DFT results

[LMBJ] Na2InGaS4 (Amm2, No. 38) (remark: doubtful): hole effective mass (harmonic mean over directions) = 2.268 m0
[PBEsol] Bi2SnTeSe4 (P1, No. 1): formation energy per atom = -0.15 eV/atom
[HSE06] Au2Se (Pn-3m, No. 224): electron effective mass = 0.31 m0
[HSE06] tetragonal SrHfO3 (I4/mcm), -0.75% uniaxial strain along [110]: calculated band gap Eg = 5.66 eV; vs experiment: unstrained SrHfO3 (cubic perovskite, Pm-3m): band gap = 6.1 eV
[SevenNet-l3i5 (machine-learned potential)] GdCuIn (P-62m): formation energy per atom = -0.43 eV/atom
[PBEsol] Ni2Pd (P2/m, No. 10): DOS near EF (about ±0.2 eV) = 1.635 states/eV per atom, spin polarization near EF = -77.76 %, largest local spin magnetic moment μ_spin = 0.749 μB
[LAK] Na2CuSnCl6 (R3): calculated band gap Eg = 0.00 eV
[GW (G₀W₀@r2SCAN)] monoclinic ZrO2 (P2_1/c, No. 14): calculated band gap Eg = 5.31 eV; vs experiment: band gap = 5.5 eV
[r2SCAN] ScPt2Ag (P4/mmm, No. 123): formation energy per atom = -0.88 eV/atom
[PBEsol] Cu5Al6 (Immm, No. 71) (remark: without LO-TO splitting): highest optical phonon frequency at Γ = 340 cm⁻¹
[OFR2] LaY2RhPd2Al3 (Amm2, No. 38): DOS near EF (about ±0.2 eV) = 0.709 states/eV per atom
[PET-OMat-S+D3(BJ) (machine-learned potential)] BaLi4Sb2 (R-3m, No. 166), applied [0001]–[11-20] shear of +4.5%: ΔE vs. the undeformed cell = 2.630 meV per atom, τ = 0.793 GPa
[HSE06+D3] C7H7NO2S4 (P2_1/c, No. 14), P = 3 GPa: longest S bond length in the first coordination shell = 1.741 Å, volume change = -13.46 %
[r2SCAN] TiMoSi2C4 (P3m1, No. 156): incompressibility = 206 GPa
[BEEF-vdW] Fe4CoSn2 (R-3m, No. 166): DOS near EF (about ±0.2 eV) = 0.637 states/eV per atom, spin polarization near EF = -17.60 %, largest local spin magnetic moment μ_spin = 2.498 μB
[PBEsol] Rb2MnCl6 (Fm-3m, No. 225), ↑↑ spin arrangement: largest local spin magnetic moment μ_spin = 2.841 μB
[TASK] C6H6O7 (P2_12_12_1, No. 19) (remark: doubtful): electron effective mass = 9.02 m0
[PBEsol] Ti2Cr (I4/mmm), -1.5% biaxial strain in the (001) plane: V/N = 14.4 A^3/atom
[PET-OMat-S (machine-learned potential)] CoNi3Au2Sn8 (Pm, No. 6) (remark: without LO-TO splitting): highest optical phonon frequency at Γ = 204 cm⁻¹
[r2SCAN+rVV10] Nb2Re2S7Te (Pm, No. 6): electron effective mass = 1.28 m0
[HSE06] PbZrO3 (P2_1/m, No. 11), uniaxially strained by +2.4% along [010], zero transverse strain: calculated min. direct gap = 4.244 eV, ΔE vs. the undeformed cell = 4.306 meV per atom, longitudinal stress in uniaxial tension (+) or compression (−) = 4.121 GPa
[MN15-L] MgNbCu2 (Fm-3m, No. 225): DOS near EF (about ±0.2 eV) = 0.551 states/eV per atom, avg. Fermi velocity vF = 4.209 10⁵ m/s
[LDA] Ga2SbPAs2 (P3m1, No. 156): DOS near EF (about ±0.4 eV) = 0.259 states/eV per atom
[HSE06] GeTe2 (P4_12_12, No. 92): V/N = 35.2 A^3/atom